First-principles data

PBE gives ordered Ge$_{1.5}$Si$_{1.5}$N$_{4}$ (space group Imm2) (-4.5% uniaxial strain along [100]) a volume of 9 Å³/atom.
MACE-MPA-0 (machine-learned potential) predicts that SrCaPbTiO$_{6}$ (space group I-4) has a lowest optical phonon at the zone centre (negative if imaginary) of -127.9 cm⁻¹.
PET-MAD-S 1.6 (machine-learned potential) predicts that Au$_{2}$CuSn$_{3}$ (space group C2/m) (-1.2% biaxial strain in the (100) plane) has a volume of 21 Å³/atom.
HSE06+D3(BJ) gives In4PAs3 (space group Cm) a computed band gap of 0.4 eV.
PBEsol gives NbMo3 (space group Cmmm) a transverse speed of sound in a polycrystal of 3.316 km/s and an elastic Debye temperature of 440.0 K.
SevenNet-0 (machine-learned potential) gives HfTiMo$_{2}$N$_{4}$ (space group Pmm2) (remark: without LO-TO splitting) a highest zone-center phonon of 544 cm-1.
PBE+D3(BJ) gives Ti$_{3}$VS$_{5}$Se$_{3}$ (space group P3m1) (on the lattice of Mo3VS5Se3) a density of states within about 0.4 eV of the Fermi level of 0.493 states/eV per atom, a spin polarisation near the Fermi level of -1.49 % and a largest spin moment on one atom of 0.734 μB.
PBE gives Li$_{3}$Ni$_{3}$TeO$_{8}$ (space group R-3m) a magnetic moment of 0.3 μB/atom.
MACE-MPA-0 (machine-learned potential) predicts that LaYAl2O6 (space group Imm2) has a lowest optical phonon at the zone centre (negative if imaginary) of 49.89 cm⁻¹.
LDA predicts that hexagonal diamond Sn (space group P63/mmc) has a density of states within about 0.2 eV of the Fermi level of 0.054 states/eV per atom.
PBEsol predicts that HfSnO4 (space group P21/c) has an energy relative to the P-4m2 structure of -39.28 meV/atom.
PBE+U gives Rb$_{2}$Co$_{3}$HfF$_{12}$ (space group R-3m) a lattice constant a of 7.450 Å and a lattice constant c of 19.53 Å.
HSE06 gives GaAlAsSb (space group Pmm2) a computed band gap of 0.9 eV.
PBE gives Au$_{5}$Ag (space group P2/m) a lattice constant a of 5.063 Å, a lattice constant b of 2.959 Å, a lattice constant c of 7.172 Å, a density of 16.89 g/cm³, a mean distance to the nearest neighbour of 2.912 Å and a β of the conventional cell of 90.18 °.
r2SCAN predicts that CoNi$_{3}$SiGe$_{3}$ (space group Pm) has a density of states within about 0.2 eV of the Fermi level of 0.289 states/eV per atom.
MACE-MPA-0 (machine-learned potential) predicts that LiPdGa$_{2}$ (space group Fm-3m) (remark: without LO-TO splitting) has a highest zone-center phonon of 323 cm-1.
LDA predicts that ordered Hf$_{0.5}$Ti$_{0.5}$N (space group P4/mmm) (on the lattice of HfZrN2) has an elastic Debye temperature of 574.6 K.
revTPSS gives CdZn$_{3}$SSe$_{3}$ (space group R3m) (+2% uniaxial strain along [1-100], other dimensions held) an electron effective mass of 0.11 m_e.
r2SCAN predicts that ordered Mg$_{0.5}$Zn$_{0.5}$O (space group P-4m2) (+1.5% biaxial strain in the (001) plane) has a lowest optical phonon at the zone centre (negative if imaginary) of 195.2 cm⁻¹ and a mean electronic relative permittivity of 3.458.
revTPSS predicts that cubic perovskite lead metastannate has a volume of 14 Å³/atom. When PbSnO3 (Fd-3m) is measured, the volume is 15.39 Å³/atom (diffraction).
PBEsol predicts that Sr$_{2}$HfTiO$_{6}$ (space group Pmm2) has a density of 6.338 g/cm³, a mean distance to the nearest neighbour of 2.087 Å, a lattice constant a of 4.022 Å and a lattice constant b of 7.947 Å.
CHGNet 0.3.0 (machine-learned potential) gives YRh2 (space group Fd-3m) (-0.75% biaxial strain in the (001) plane) an energy relative to the unstrained cell of 0.946 meV/atom and a mean in-plane stress, positive in tension of -1.120 GPa.
LDA gives ordered AlAs$_{0.5}$P$_{0.5}$ (space group P-4m2) (-3% uniaxial strain along [001]) a computed band gap of 1.1 eV.
PBEsol gives Li$_{2}$CdSb (space group Fm-3m) (remark: without LO-TO splitting) a highest zone-center phonon of 293 cm-1.
GW (G0W0@PBE) gives LiSrIn3P4 (space group P-43m) a computed band gap of 0.8 eV.
PBE+D3(BJ) gives NaSb (space group P6$_{3}$/mmc) a computed band gap of 0.0 eV. Experimentally, NaSb (P21/c) has a band gap of 0.82 eV.
r2SCAN gives ordered Hf$_{0.25}$Zr$_{0.75}$S$_{2}$ (space group C2/m) a computed band gap of 0.3 eV.
r2SCAN+D3(BJ) gives NbReS$_{2}$Se$_{2}$ (space group P-6m2) (-1% uniaxial strain along [1-100]) a mean transverse strain of 0.369 %.
r2SCAN+rVV10 predicts that Ba$_{3}$Ti$_{2}$SnO$_{9}$ (space group Cmmm) (remark: doubtful: it includes the strain energy of another functional's geometry) has a formation energy of -3.2 eV/atom.
r2SCAN+SOC predicts that Ti$_{2}$Si$_{4}$C$_{5}$ (space group R-3m) (remark: doubtful: it includes the strain energy of another functional's geometry) has a formation energy of -0.3 eV/atom.
vdW-DF-C09 gives Au3Cd (space group Pm-3m) (at 3 GPa) (remark: without LO-TO splitting) a highest zone-center phonon of 171 cm-1.
r2SCAN gives double perovskite MgPb$_{2}$TeO$_{6}$ (space group Fm-3m) (+1% biaxial strain in the (001) plane) an energy relative to the unstrained cell of 1.628 meV/atom and a mean in-plane stress, positive in tension of 2.292 GPa.